formula & space group & theory & remark & computed bandgap energy [eV] & experimental value \\
\hline
platinum disulfide & R-3m & HSE06 & - & 2.07 & PtS2 (P-3m1): band gap 0.95 eV (layer-type structure) \\
InPuOTe2 & P4/nmm & HSE06 & - & 0.00 & - \\
BaRhCu & P-6m2 & r2SCAN & - & 0.00 & - \\
K3CuH4 & Pmmn & HSE06 & - & 3.43 & - \\
CuZnPu2O8 & Cmmm & HSE06 & - & 2.22 & - \\
Y2Au2GeSi & P3m1 & HSE06 & - & 0.00 & - \\
TlBa2PrCu2O7 & P4/mmm & HSE06 & 4f levels left out & 2.41 & - \\
SrC2O4·H2O & P-1 & GW (G₀W₀@r2SCAN) & - & 7.49 & - \\
Rb2YPaSe4 & P2/m & r2SCAN+rVV10 & - & 0.00 & - \\
HgTe & Pnma & HSE06 & - & 0.79 & HgTe (F-43m): band gap 0.0 eV (300 K) \\
Tl3Hg2Cl7 & I4/mmm & r2SCAN+rVV10 & - & 0.97 & - \\
Zn2(TeO3)Br2 & Pccn & HSE06 & - & 4.55 & - \\
CaCoRuP2 & I-4m2 & r2SCAN & - & 0.00 & - \\
RbMnCoAs2 & I-4m2 & HSE06 & - & 0.00 & - \\
LiTl2SrBr5 & Cmc21 & HSE06 & - & 3.82 & - \\
vanadium arsenide & I41md & HSE06 & - & 0.00 & VAs (Pnma): band gap 0 eV (metallic, no gap) \\
C16H12N2S3 & P-1 & r2SCAN+rVV10 & - & 3.38 & - \\
La2NiPt3P4 & P-4m2 & HSE06 & - & 0.00 & - \\
CaNb4O6 & P4/mmm & HSE06 & - & 0.00 & - \\
RbPuSn2Br8 & P-1 & r2SCAN+U & - & 1.82 & - \\
manganese molybdate & Cmcm & HSE06 & - & 3.82 & - \\
ZrTiTe & Pnma & HSE06 & - & 0.00 & - \\
Ga2SeO6 & P42/mnm & HSE06 & - & 2.35 & - \\
Al7Se10 & R32 & r2SCAN+rVV10 & - & 2.55 & - \\